Calculated properties

| Crystal | Space group | System | experiment | Method | Result |
|---|---|---|---|---|---|
| rubidium tetrathiophosphate | Pnma | - | - | HSEsol | calculated E_g^dir 4.03 eV; ρ_calc 2.96 g/cm^3; formation energy with respect to competing phases -71 meV/atom |
| TiV2H6 | Immm | - | - | r2SCAN meta-GGA | maximum local magnetic moment 1.21 μ_B; spontaneous magnetization 0.00 T; modulus of the electron spin polarization P(E_F) 0.0 %; lowest energy among non-FM spin configurations, referenced to FM -71 meV per magnetic atom |
| spinel MgV2O4 | Fd-3m | - | ordered moment = 0.47 μB (for V, the component along c, at a low temperature, by neutron diffraction, on a single crystal) | GGA-PBE | maximum local magnetic moment 1.35 μ_B; spontaneous magnetization 0.00 T; lowest energy among non-FM spin configurations, referenced to FM -60 meV per magnetic atom |
| NdMnNi3B | P6/mmm | - | - | r2SCAN meta-GGA | E_form -0.40 eV per atom |
| SeSO4Cl2 | P1 | - | - | rev-vdW-DF2 | net spin moment 0.00 μB/atom |
| KOsO3F3 | R3 | - | - | r2SCAN+rVV10 | ρ_calc 4.91 g/cm^3; formation energy with respect to competing phases -51 meV/atom; cohesive energy (E_coh) 4.46 eV per atom |
| Hg5Te2I2 | C2/m | - | - | rev-vdW-DF2 | ρ_calc 7.34 g/cm^3 |
| Li2TiN2 | C2/c | - | - | an optimally tuned hybrid (PBE-based) | calculated difference between the minimum direct gap and the fundamental gap with the optimally tuned hybrid functional 0.49 eV; optimally tuned α_SR 14.6 %; ⟨r²⟩ − ⟨r⟩² of the Wannier function used for tuning 1.78 Å² |
| tetragonal sodium thioantimonate | P-42_1c | - | - | HSE06 hybrid DFT | E_form -0.86 eV per atom |
| SrAgSi | P-6m2 | - | - | r2SCAN meta-GGA | ρ_calc 4.93 g/cm^3; formation energy with respect to competing phases 97 meV/atom; cohesive energy (E_coh) 3.46 eV per atom; total DOS at the Fermi energy 0.58 per eV per atom |
| Mg2Al4Te3S5 | P1 | - | - | r2SCAN meta-GGA | ρ_calc 3.18 g/cm^3; cohesive energy (E_coh) 3.92 eV per atom |
| Co2TiI7 | C2/m | double counting: following, kelvin: 600 | - | PBEsol+DMFT at 600 K, paramagnetic | largest long-lived local moment along one axis in paramagnetic DMFT 2.9 μ_B; largest unscreened (instantaneous) local moment along one axis within DMFT 2.95 μ_B |
| MgZnP4 | P2_1/c | - | - | r2SCAN+rVV10 | V/N 21.1 Å3/atom |
| Ca2MgMn2P2O2 | I4/mmm | - | - | r2SCAN meta-GGA | maximum local magnetic moment 3.64 μ_B; spontaneous magnetization 0.00 T; lowest energy among non-FM spin configurations, referenced to FM -557.1 meV per magnetic atom |
| BiCrO4 | P6_222 | - | - | r2SCAN+U | ρ_calc 5.38 g/cm^3; formation energy with respect to competing phases 130 meV/atom; total DOS at the Fermi energy 0.08 per eV per atom |
| Fe3Co3Ga2 | Im-3m | - | - | GGA-PBE | maximum local magnetic moment 2.40 μ_B; spontaneous magnetization 1.37 T; modulus of the electron spin polarization P(E_F) 83 %; lowest energy among non-FM spin configurations, referenced to FM 89 meV per magnetic atom |